{"compound": "Ag2CdO4", "space_group": "I41/a", "system": "Eu substituting for Cd (Eu_Cd), reservoirs: phases into which the host would decompose", "method": "r2SCAN with HSE06 band edges", "remark": "further charges may be stable", "formation energy with the Fermi level at midgap [eV]": -0.72}
{"compound": "VRh6Pt", "space_group": "P4/mmm", "method": "r2SCAN meta-GGA", "Pt-site Vzz [×10²¹ V/m²]": 0.83, "EFG asymmetry parameter η at the Pt site": 0.00}
{"compound": "Ba2Ca2BiSbO", "space_group": "I4mm", "method": "HSE06+SOC", "undoped Seebeck coefficient at 300 K [uV/K]": -5}
{"compound": "Mn2RuSe4", "space_group": "C2/m", "method": "r2SCAN+SOC", "anisotropy constant K [MJ/m³]": 1.25, "magneto-crystalline anisotropy energy E_MCA [meV per magnetic atom]": 0.53, "magnetic anisotropy field HK [T]": 4.6, "magnetic hardness parameter κ": 1.82, "theoretical maximum energy product [kJ/m³]": 95}
{"compound": "Ba5Bi2O2", "space_group": "P4/mmm", "method": "r2SCAN+SOC", "remark": "The undoped crystal's own electrons and holes change the coefficient by 10 μV/K or more up to 10¹⁸ per cm³ at 300 K, up to 10¹⁹ at 600 K and up to 10¹⁹ at 900 K, and the second set's often at heavier doping and lower temperature too. Those values hang on the gap, and on giving electrons and holes the same relaxation time. r2SCAN usually makes a gap too narrow. HSE06 gives these bands a gap of 0.16 eV", "undoped Seebeck coefficient at 300 K [uV/K]": 7}
{"compound": "1L-WSeTe/1L-MgAl2Se4", "method": "r2SCAN+rVV10", "interface dipole Δ [eV]": 0.035}
{"compound": "PdTeI2", "space_group": "P-1", "method": "HSE06+SOC", "S (undoped, third-best conducting axis, 300 K) [uV/K]": 18, "S (undoped, third-best conducting axis, 600 K) [uV/K]": 24, "S (undoped, third-best conducting axis, 900 K) [uV/K]": 3}
{"compound": "sodium trititanate (Na2Ti3O7)", "space_group": "P21/m", "system": "r2SCAN-optimized structure", "method": "G₀W₀@HSE06", "calculated lowest direct bandgap [eV]": 5.60, "experimental value": "optical gap 3.7 eV (pristine, undoped, UV-vis diffuse reflectance)"}
{"compound": "aluminium phosphate (AlPO4)", "space_group": "P21", "method": "r2SCAN meta-GGA", "RI for light linearly polarised in the direction θ = 72° (from z), φ = 180° (from x)": 1.450, "RI for light linearly polarised in the direction θ = 18° (from z), φ = 0° (from x)": 1.451, "refractive index nb (E ∥ b)": 1.452, "experimental value": "AlPO4 (P3221): refractive index 1.503 (for light of 2,000 nm polarised in the basal plane, by minimum deviation in a prism, on a single crystal)"}
{"compound": "Bi2Co2O7", "space_group": "Fd-3m", "method": "r2SCAN+U", "spin polarization P at the Fermi energy [%]": 95}
{"compound": "CsPdCl3", "space_group": "Ibam", "method": "r2SCAN+SOC", "remark": "The undoped crystal's own electrons and holes change the coefficient by 10 μV/K or more up to 10¹⁸ per cm³ at 900 K, and the second set's often at heavier doping and lower temperature too. Those values hang on the gap, and on giving electrons and holes the same relaxation time. r2SCAN usually makes a gap too narrow. HSE06 gives these bands a gap of 3.05 eV; The holes are so heavy that they may hop rather than move in bands, which the calculation assumes", "ratio of electrical conductivity to relaxation time at 900 K without doping [×10¹⁸ per Ω m s]": 0.00023}
{"compound": "V2O3(SeO3)2", "space_group": "P21/c", "system": "Pm on V's site, site 4e at 0.39 0.13 0.63, in the growth that favours it most", "method": "r2SCAN+rVV10 with HSE06 band edges", "remark": "further charges may be stable", "E_f(q = +1, EF = E_VBM) [eV]": 2.04, "E_f(q = 0, EF = E_VBM) [eV]": 3.43, "E_f(q = -2, EF = E_VBM) [eV]": 7.38}